Relaxed structures from a DFT study of interstitial Si in Y2O3 (Ia-3)

They can include metastable forms and reference structures, such as a clean host or a free molecule. Learned potentials proposed many of the starting structures, and made any amorphous part.

A periodic cell (O48SiY32, charge +2), relaxed in r2SCAN with forces of up to 0.23 eV/Å left:
81
Lattice="0 0 -10.6087 0 10.6087 0 10.6087 0 0" pbc="T T T"
Y 0.011 5.333 -10.603
Y 7.924 2.268 -10.54
Y 0.013 10.549 -10.538
O 3.822 1.377 -9.577
O 6.806 3.911 -9.557
O 1.461 6.732 -9.633
O 9.079 9.213 -9.544
O 1.069 3.821 -9.307
O 6.369 6.792 -9.252
O 3.978 4.269 -9.19
O 4.281 9.118 -9.242
O 6.681 1.006 -9.093
O 9.558 1.46 -9.06
O 9.237 6.336 -9.115
O 1.386 9.551 -9.071
Y 5.287 2.652 -8.335
Y 0.004 7.926 -8.327
Y 2.454 5.423 -8.101
Y 7.623 5.302 -7.969
Y 8.276 10.526 -7.998
Y 3.028 10.6 -7.964
Y 0.153 2.729 -7.652
Y 5.35 7.982 -7.635
O 9.241 4.202 -6.77
O 3.986 6.408 -6.825
O 1.409 1.022 -6.745
O 4.301 1.49 -6.694
O 6.269 3.847 -6.72
O 1.079 6.854 -6.707
O 9.524 9.093 -6.709
O 6.701 9.576 -6.749
O 1.819 4.057 -6.631
O 6.821 6.674 -6.359
O 3.811 9.229 -6.358
O 9.432 1.538 -5.731
Y 2.741 2.427 -5.424
Y 0.138 5.323 -5.433
Y 0.125 10.287 -5.365
Y 7.706 3.011 -5.331
Y 5.286 5.353 -5.315
Y 2.719 7.592 -5.31
Y 7.948 8.243 -5.269
Y 5.256 10.571 -5.273
Si 10.504 2.514 -4.812
O 6.724 1.364 -4.285
O 3.83 3.953 -4.261
O 9.169 6.54 -4.287
O 1.579 9.175 -4.197
O 1.405 6.297 -3.858
O 4.283 6.807 -3.921
O 6.37 9.111 -3.913
O 3.808 1.087 -3.828
O 0.695 1.407 -3.814
O 9.469 3.416 -3.815
O 6.682 4.255 -3.832
O 9.281 9.455 -3.814
Y 5.264 2.631 -2.987
Y 0.029 7.868 -2.965
Y 7.657 10.604 -2.666
Y 3.01 5.306 -2.645
Y 8.291 5.273 -2.635
Y 2.308 10.577 -2.6
Y 5.317 7.959 -2.307
Y 10.583 2.606 -1.954
O 1.386 4.261 -1.489
O 6.715 6.336 -1.537
O 3.927 9.581 -1.511
O 6.362 1.487 -1.388
O 4.278 3.814 -1.4
O 9.552 6.761 -1.393
O 9.209 0.98 -1.341
O 1.03 9.096 -1.348
O 6.814 9.232 -1.06
O 1.506 1.339 -0.974
O 9.092 3.917 -0.98
O 3.837 6.687 -1.034
Y 2.709 3.009 -0.01
Y 5.35 5.296 -0.038
Y 7.953 7.6 -0.026
Y 2.677 8.306 -0.007
Y 5.314 10.602 -0.017
